{"compound": "Co3GeRuSi3", "space_group": "R3", "system": "pressure: 7.5 GPa", "method": "GGA-PBEsol", "DOS within ~0.2 eV of EF [states/eV per atom]": 0.604, "spin polarisation near the Fermi level [%]": -37.34, "maximum local spin moment [Bohr magnetons]": 0.252}
{"compound": "FeO6Pb2Te", "space_group": "Fm-3m", "method": "WC", "remark": "doubtful", "DOS within ~0.2 eV of EF [states/eV per atom]": 0.131, "spin polarisation near the Fermi level [%]": -75.74}
{"compound": "L10 iron platinum", "measured": "ordered moment 2.8 μB (for Fe, by neutron diffraction, on a bulk sample)", "method": "AM05", "DOS within ~0.2 eV of EF [states/eV per atom]": 0.645, "mean Fermi velocity ⟨vF⟩ [10⁵ m/s]": 5.183, "spin polarisation near the Fermi level [%]": -38.49, "maximum local spin moment [Bohr magnetons]": 2.837}
{"compound": "C3Ge2Si4Ta", "space_group": "P3m1", "system": "pressure: 1 GPa", "method": "GFN1-xTB (tight binding)", "DOS within ~0.2 eV of EF [states/eV per atom]": 0.411}
{"compound": "MoSe4Ta", "system": "2D form, uniaxial strain εyy = +1%, y in-plane and ⊥ shortest lattice vector", "method": "GGA-PBEsol", "DOS within ~0.2 eV of EF [states/eV per atom]": 0.606, "ΔE vs. the undeformed cell [meV/atom]": 0.687, "uniaxial stress as force per unit width (positive for tension) [N/m]": 0.925}
{"compound": "CuHg2Sn", "space_group": "Fm-3m", "method": "GGA-PBE", "DOS within ~0.2 eV of EF [states/eV per atom]": 0.481, "mean Fermi velocity ⟨vF⟩ [10⁵ m/s]": 11.30, "C11 [GPa]": 46.88, "C12 [GPa]": 55.75, "C44 [GPa]": -14.68, "unscreened plasma energy averaged over polarisation directions [eV]": 8.871}
{"compound": "Mg2MoN2Br", "space_group": "P-6m2", "system": "on the lattice of Mg2MoN2Cl", "method": "GGA-PBEsol", "remark": "doubtful", "DOS within ~0.2 eV of EF [states/eV per atom]": 0.379}
{"compound": "PdMoTe4", "space_group": "P-3m1", "method": "GGA-PBE", "DOS within ~0.2 eV of EF [states/eV per atom]": 0.650}
{"compound": "CsCl-type RuSc", "method": "GGA-PBE", "DOS within ~0.2 eV of EF [states/eV per atom]": 0.934, "mean Fermi velocity ⟨vF⟩ [10⁵ m/s]": 5.163}
{"compound": "AuCo3La2Si4", "space_group": "P-4m2", "method": "GGA-PBE", "DOS within ~0.2 eV of EF [states/eV per atom]": 0.650, "spin polarisation near the Fermi level [%]": 14.00, "maximum local spin moment [Bohr magnetons]": 1.116}
{"compound": "AgCuInPd", "space_group": "P3m1", "method": "GGA-PBEsol", "DOS within ~0.2 eV of EF [states/eV per atom]": 0.374, "unscreened plasma energy averaged over polarisation directions [eV]": 6.612, "Drude plasma frequency for light polarized in the basal plane [eV]": 6.613, "Drude ħω_p (c-axis component) [eV]": 6.609, "mean ρ0 × λ over crystal directions [10⁻¹⁶ Ω m²]": 10.25, "basal-plane resistivity scaling figure of merit (ρ0λ) [10⁻¹⁶ Ω m²]": 9.559}
{"compound": "multilayer C2Ti3 MXene", "method": "PW91", "remark": "doubtful", "DOS within ~0.2 eV of EF [states/eV per atom]": 0.288}
{"compound": "Ni2CuSn", "space_group": "Amm2", "method": "DFT-LDA", "DOS within ~0.2 eV of EF [states/eV per atom]": 0.629}
{"compound": "NiPtRu2", "space_group": "P4/mmm", "system": "uniaxial [100] strain of +2.4%", "method": "GGA-PBE", "DOS within ~0.2 eV of EF [states/eV per atom]": 1.625, "mean Fermi velocity ⟨vF⟩ [10⁵ m/s]": 3.121, "ΔE vs. the undeformed cell [meV/atom]": 6.508, "applied uniaxial stress (σ > 0 for tension) [GPa]": 6.580}
{"compound": "Sc6GaAlC2", "space_group": "P4/mmm", "method": "PW91", "remark": "doubtful", "DOS within ~0.2 eV of EF [states/eV per atom]": 0.182}
{"compound": "Co4Fe", "space_group": "C2/m", "system": "ε = +3% along [100], all other strain components zero", "method": "GGA-PBEsol", "DOS within ~0.2 eV of EF [states/eV per atom]": 1.028, "spin polarisation near the Fermi level [%]": -69.28, "maximum local spin moment [Bohr magnetons]": 2.526, "applied uniaxial stress (σ > 0 for tension) [GPa]": 11.22}
{"compound": "O6RuSnSr2", "space_group": "P4/mmm", "method": "GGA-PBE", "DOS within ~0.2 eV of EF [states/eV per atom]": 0.315, "spin polarisation near the Fermi level [%]": -63.64, "maximum local spin moment [Bohr magnetons]": 1.422}
{"compound": "AuCuSn2", "space_group": "P-3m1", "method": "optB88-vdW", "DOS within ~0.2 eV of EF [states/eV per atom]": 0.319}
{"compound": "RuTaW", "space_group": "P3m1", "method": "GGA-PBEsol", "DOS within ~0.2 eV of EF [states/eV per atom]": 0.983, "mean Fermi velocity ⟨vF⟩ [10⁵ m/s]": 4.369}
{"compound": "In (indium metal)", "space_group": "Pm-3m", "system": "pressure: 1 GPa", "method": "PBE+D3(BJ)", "DOS within ~0.2 eV of EF [states/eV per atom]": 0.524, "mean Fermi velocity ⟨vF⟩ [10⁵ m/s]": 13.85, "C11 [GPa]": 99.96, "C12 [GPa]": 16.71, "C44 [GPa]": -6.24}
{"compound": "TaB2 (tantalum diboride)", "space_group": "P6/mmm", "system": "constrained to the VB2 lattice", "method": "r²SCAN", "DOS within ~0.2 eV of EF [states/eV per atom]": 0.225, "mean Fermi velocity ⟨vF⟩ [10⁵ m/s]": 11.42}
{"compound": "SrGaAl2Si", "space_group": "P-3m1", "system": "+1% uniaxial strain along [1-100]", "method": "r²SCAN", "DOS within ~0.2 eV of EF [states/eV per atom]": 0.300, "ΔE vs. the undeformed cell [meV/atom]": 0.450, "applied uniaxial stress (σ > 0 for tension) [GPa]": 0.643}
{"compound": "LuRu2Si2", "space_group": "I4/mmm", "method": "r²SCAN", "DOS within ~0.2 eV of EF [states/eV per atom]": 0.460}
{"compound": "BiK2O6Ta", "space_group": "Amm2", "method": "GGA-PBEsol", "DOS within ~0.2 eV of EF [states/eV per atom]": 0.268, "Voigt–Reuss–Hill shear modulus [GPa]": 78.61, "Young's modulus (Voigt–Reuss–Hill average) [GPa]": 191.0, "Poisson's ratio (Hill)": 0.215, "longitudinal sound speed in the polycrystalline material [km s⁻¹]": 5.630, "transverse sound velocity vt of the polycrystalline aggregate [km s⁻¹]": 3.392}
{"compound": "ScTaSb2Cl2", "space_group": "P2/m", "system": "at 8 GPa", "method": "PBE+D3(BJ)", "DOS within ~0.2 eV of EF [states/eV per atom]": 0.496}
{"compound": "NbNi2Zr", "space_group": "Pm", "method": "DFT-LDA", "DOS within ~0.2 eV of EF [states/eV per atom]": 1.097, "mean Fermi velocity ⟨vF⟩ [10⁵ m/s]": 1.898}
{"compound": "AuCuHg2Si2", "space_group": "F222", "system": "pressure: 15 GPa", "method": "GGA-PBE", "DOS within ~0.2 eV of EF [states/eV per atom]": 0.330}
{"compound": "Hf2MoSi6", "space_group": "I4/mmm", "method": "SCAN", "DOS within ~0.2 eV of EF [states/eV per atom]": 0.325}
{"compound": "AsNiRe", "space_group": "F-43m", "method": "GGA-PBE", "DOS within ~0.2 eV of EF [states/eV per atom]": 1.295, "mean Fermi velocity ⟨vF⟩ [10⁵ m/s]": 1.873}
{"compound": "Te (tellurium)", "space_group": "Pm-3m", "system": "(110) biaxial strain, ε∥ = +1.5%, ε⊥ = 0", "method": "MS2", "DOS within ~0.2 eV of EF [states/eV per atom]": 0.575, "ΔE vs. the undeformed cell [meV/atom]": 5.100, "mean biaxial stress (tension positive) [GPa]": 1.837}
{"compound": "Fe2PtNi", "space_group": "P3m1", "system": "on the lattice of Ru2PtNi", "method": "PW91", "DOS within ~0.2 eV of EF [states/eV per atom]": 1.143, "mean Fermi velocity ⟨vF⟩ [10⁵ m/s]": 2.647, "spin polarisation near the Fermi level [%]": -66.87, "maximum local spin moment [Bohr magnetons]": 2.840}
{"compound": "NbS3SeSn", "space_group": "P3m1", "method": "PBE+D3(BJ)", "DOS within ~0.2 eV of EF [states/eV per atom]": 0.365}